Calculated properties

Task: estimate the PBEsol+DMFT result for ThCr2Si2-type LaCo2P2 [I4/mmm] (6 GPa).
Answer: largest lasting moment of a d shell in the paramagnet 0.352 μB, largest instantaneous moment of a d shell 1.399 μB and mass enhancement of the quasiparticles 1.590

Q: What does DD-RSH-CAM give for CdZn2Te3 [Cc]?
A: The calculated band gap is 2.3 eV.

Q: What does GGA-PBEsol give for ScIr3C [Pm-3m]?
A: The volume is 14 Å³ per atom.

Task: estimate the MS2 result for HfTiSSe3 [P3m1] (1.5 GPa).
Answer: density of states within about 0.2 eV of the Fermi level 0.099 states/eV per atom

Q: What does LDA give for WRu2Cu [Cmcm] (remark: doubtful: it includes the strain energy of another functional's geometry)?
A: The formation energy is 0.1 eV per atom.

Q: What does r²SCAN give for magnesium telluride (MgTe) [F-43m] (+0.8% uniaxial deformation along [001]) (remark: without LO-TO splitting)?
A: The highest zone-center phonon is 239 cm⁻¹.
Measurements on unstrained MgTe (phase not stated) find a zone-centre TO phonon of 235 cm⁻¹ (300 K, Raman spectroscopy).

Q: What does MEAM (force field) give for Fe4Al3 [I4/mmm] (+4.5% uniaxial deformation along [001])?
A: The volume is 13 Å³ per atom.

Q: What does r²SCAN give for Sr2HfSe4 [I4/mmm]?
A: The hole mass (harmonic mean over directions) is 0.668 m_e.

Q: What does r²SCAN give for La4Ni2Zn2BC [I4/mmm]?
A: The volume is 22 Å³ per atom.

Q: What does optB88-vdW give for MgCd3Te2SSe [Pm]?
A: The hole mass (harmonic mean over directions) is 0.252 m_e.

Q: What does SCAN+rVV10 give for Sr2InO3Cl [P4/nmm]?
A: The formation energy is -2.7 eV per atom.

Q: What does r²SCAN give for Pt2Fe7 [P-31m]?
A: The density is 11.04 g/cm³, the mean distance to the nearest neighbour is 2.539 Å, the lattice constant a is 4.692 Å and the lattice constant c is 6.163 Å.

Task: estimate the LDA result for AgAlSn [F-43m] (remark: without LO-TO splitting).
Answer: highest zone-center phonon 181 cm⁻¹

Task: estimate the GGA-PBEsol result for Zr2NbMoC3 [R3m].
Answer: density of states within about 0.2 eV of the Fermi level 0.483 states/eV per atom, shear modulus (Hill average) 73.32 GPa, Young's modulus (Hill average) 199.0 GPa, elastic constant C11 404.7 GPa, elastic constant C12 147.5 GPa and elastic constant C13 143.8 GPa

Q: What does GFN1-xTB (tight binding) give for SnSi11 [P-4m2]?
A: The elastic Debye temperature is 465.7 K.

Task: estimate the PET-OMat-S (machine-learned potential) result for HfTi3C4 [Pm-3m].
Answer: lowest optical phonon at the zone centre (negative if imaginary) 203.8 cm⁻¹

Task: estimate the r²SCAN result for Pb3ZnSeTe3 [Amm2] (remark: doubtful).
Answer: hole mass (harmonic mean over directions) 0.238 m_e

Q: What does r²SCAN give for two-layer pseudowollastonite (calcium metasilicate) ((001) biaxial strain, ε = -1%)?
A: The energy relative to the unstrained cell is 1.011 meV/atom and the mean in-plane stress, positive in tension is -1.241 GPa.

Q: What does Stillinger-Weber (force field) give for CdZnSSe [R3m] (-4.5% uniaxial strain along [0001], other dimensions held)?
A: The energy relative to the unstrained cell is 19.32 meV/atom and the uniaxial stress, positive in tension is -5.920 GPa.

Q: What does OFR2 give for LuNiAs [P6_3/mmc] (remark: doubtful)?
A: The density of states within about 0.2 eV of the Fermi level is 0.368 states/eV per atom.

Task: estimate the r²SCAN result for SrPdAg4 [P-6m2] (-2% biaxial strain in the (10-10) plane).
Answer: density of states within about 0.2 eV of the Fermi level 0.277 states/eV per atom, energy relative to the unstrained cell 7.765 meV/atom and mean in-plane stress, positive in tension -2.917 GPa

Task: estimate the PET-OMAD-S (machine-learned potential) result for Zn2SnSiAs4 [I-42m] ((001) biaxial strain, ε = -1.6%).
Answer: energy relative to the unstrained cell 3.364 meV/atom and mean in-plane stress, positive in tension -1.511 GPa

Task: estimate the HSE06+BSE result for bcc SF6 [Im-3m] (at 4 GPa).
Answer: binding energy of the lowest direct exciton 4.245 eV, energy of the lowest bright exciton 7.061 eV and refractive index at 589 nm with excitons 1.434

Task: estimate the GGA-PBEsol result for α-lead dioxide [Pbcn] (sheared by +1.2% between the [001] and [100] axes) (remark: without LO-TO splitting).
Answer: highest zone-center phonon 598 cm⁻¹
Measurements on unstrained PbO2 (P42/mnm) find a highest zone-centre phonon of 653 cm⁻¹ (Raman).